Calculated properties

With SevenNet-0 (machine-learned potential), we obtain for InGa₂Sb₃ in Cm a mean atomic volume of 32.2 Å³ per atom. With PBEsol, we obtain for vanadium monoboride in Fm3̄m a mean atomic volume of 9.5 Å³ per atom. Measurements on VB (Cmcm) find a volume of 9.43 Å³/atom (diffraction).